Simulation summary

Task: estimate the r2SCAN meta-GGA result for hexagonal ordered Ta1.5Nb0.5S3 (P6322).
Answer: magnetic moment 0.00 μ_B/atom

Q: What does r2SCAN meta-GGA give for CuZnRhF6 (P42nm)?
A: The magnetic moment is 0.00 μ_B/atom.

Task: estimate the r2SCAN meta-GGA result for Mn3Sc3S8 (C2/m).
Answer: magnetic moment 0.00 μ_B/atom

Task: estimate the r2SCAN meta-GGA result for NiPt (P2/m).
Answer: magnetic moment 0.00 μ_B/atom
When Ni0.5Pt0.5 (alloy, Fm-3m) is measured, the saturation moment per atom is 0.22 μB (average moment per atom).